[r²SCAN, from the optical spectrum] HoGeSi [Cmcm]: plasma energy of the free electrons = 5.43 eV
[harmonic phonons (r²SCAN+U, with PBEsol+U's Born charges)] alpha-manganese molybdate: lowest optical phonon at Γ (negative if imaginary) by r2SCAN+U = 19 cm⁻¹, highest phonon at Γ without the LO shift by r2SCAN+U = 951 cm⁻¹, lowest phonon among the waves that double the cell (negative if imaginary) by r2SCAN+U = -39 cm⁻¹, most imaginary phonon (negative, or 0 if there is none) by r2SCAN+U = -39 cm⁻¹, top of the phonon spectrum by r2SCAN+U = 986 cm⁻¹ [expt.: highest zone-centre phonon = 944 cm⁻¹ (powder, Raman spectroscopy)]
[r²SCAN0] Tl₃F₅ [Pnma] (remark: without LO-TO splitting): top optical phonon = 516 cm⁻¹
[r²SCAN+rVV10] CdGaSbTe [Pmn2₁]: net moment = 0.00 μB per atom
[r²SCAN's bands fitted to HSE06's (with spin-orbit coupling)] Ag₂GaBSe₄ [I4̄], temperature: 600, bands: hse06, carriers: holes, doping: 19: band gap of the bands used, in HSE06 with spin-orbit coupling = 1.88 eV
[AMSET without the carriers' screening of phonons (r²SCAN's bands fitted to HSE06's, without spin-orbit coupling)] silicon ditelluride [C2/c], temperature: 600, bands: hse06, carriers: holes, doping: 19: Seebeck coefficient with 10¹⁹ holes per cm³ at 600 K by AMSET = 433 μV/K, peak power factor with holes at 600 K by AMSET = 7.7 μW/(cm K²), peak power factor with holes at 600 K by AMSET along the best axis = 8.8 μW/(cm K²), ratio of the best axis's peak power factor with holes at 600 K by AMSET to the worst axis's at that doping = 1.6, peak figure of merit with holes at 600 K for an assumed lattice = 0.40
[vdW-DF-cx] Tl2S [P31m]: density = 8.53 g/cm³ [expt.: Tl2S (R-3): density = 8 g/cm³ (288 to 298 K)]
[strained cells' levels (r²SCAN, without spin-orbit coupling)] Cu2CdO4 [I41/a]: holes' deformation potential = 0.8 eV
[AMSET (on HSE06's bands)] Ba₂SrMoO₆ [P2₁/c], wavelength: 248, thickness: 2000, diameter: 50, bias: 3, gap: HSE06, bands: hse06: mobility of electrons in the photodiode = 16.1 cm²/(V s), mobility of holes in the photodiode = 1.4 cm²/(V s)
[GGA-PBEsol] Ga₄BiSb₃ [P4̄3m], wavelength: 250, thickness: 10 (remark: only rough, in a semimetal): ratio of the second-greatest to the greatest of the three principal plasma energies = 1
[strained cells' stresses (r²SCAN)] CuPt-ordered Ga₀.₅Al₀.₅As: longitudinal modulus, as AMSET was given it = 136 GPa
[HSE06] CsMgVF₆ [Imma], temperature: 300 (remark: without scattering by spins): lattice thermal conductivity in its best direction at 300 K by the Boltzmann equation in HSE06 = 1.77 W/(m K), mean lattice thermal conductivity with one isotope of each element at 300 K by the Boltzmann equation in HSE06 = 1.62 W/(m K), lattice thermal conductivity along a at 300 K by the Boltzmann equation in HSE06 = 1.77 W/(m K), lattice thermal conductivity along b at 300 K by the Boltzmann equation in HSE06 = 1.59 W/(m K), lattice thermal conductivity along c at 300 K by the Boltzmann equation in HSE06 = 1.47 W/(m K)
[r²SCAN] Nd₂Mn₃Sb₄S₁₂ [P1̄] (remark: 4f moments left out): net moment = 0.00 μB per atom
[r²SCAN] orthorhombic perovskite neodymium indate (remark: 4f moments left out): net moment = 0.00 μB per atom
[r²SCAN] ThCu₂As₂ [Pnma], (210) slab: surface energy = 1.03 J/m²
[an optimally tuned hybrid (PBE-based)] Nowotny–Juza lithium zinc arsenide: tuned share of exact exchange at short range = 27.0 %, spread of the Wannier function that it's tuned on = 3.69 Å²